Calculated properties

Compound, Space group, Case, Theory, Calculated band gap E_g [eV], experiment
Ba2BiTaO6, C2/m, +1.5% uniaxial strain along [001], GW (G₀W₀@HSE06), 3.73, "Ba2BiTaO6 (R-3): band gap = 3.2 eV (film, 40 nm, optical absorption)"